[PET-OMAD-S (machine-learned potential)] ZrSi2O6 (space group C222), +2% uniaxial strain along [100]: mean atomic volume = 17.2 A^3/atom
[MACE-MPA-0 (machine-learned potential)] GaYO3 (space group R-3c): mean atomic volume = 11.4 A^3/atom
[PET-OMat-S (machine-learned potential)] SiC7 (space group P-43m), +0.8% (001) biaxial strain: mean atomic volume = 7.0 A^3/atom
[GFN1-xTB (tight binding)] CSi7 (space group P-4m2): mean atomic volume = 18.8 A^3/atom
[DFT (PBEsol)] ordered Zr0.75Hf0.25O2 (space group Amm2): mean atomic volume = 11.0 A^3/atom
[DFT (PBE)] ordered In0.8Al0.2P (space group R3m): mean atomic volume = 25.2 A^3/atom
[DFT-LDA] Zn3SiGe2N6 (space group C2/m): mean atomic volume = 9.0 A^3/atom
[DFT (PBE)] TiZr2NbSi4 (space group Pmmm): mean atomic volume = 16.7 A^3/atom
[r2SCAN meta-GGA] rhombohedral lanthanum ferrite (remark: doubtful): mean atomic volume = 12.2 A^3/atom [measured: LaFeO3 (Pnma): volume = 12.14 Å³/atom (275 K, diffraction)]
[PET-OMAD-S (machine-learned potential)] Al3PAs2 (space group P3m1), +2.4% (0001) biaxial strain: mean atomic volume = 22.8 A^3/atom
[PET-OMAD-S (machine-learned potential)] ordered Ga0.5Al0.5P (space group P3m1), +1% strain applied along the [1-100] axis: mean atomic volume = 20.4 A^3/atom
[PET-OMat-S (machine-learned potential)] TiMoC (space group I-4m2), +0.5% biaxial strain in the (001) plane: mean atomic volume = 13.0 A^3/atom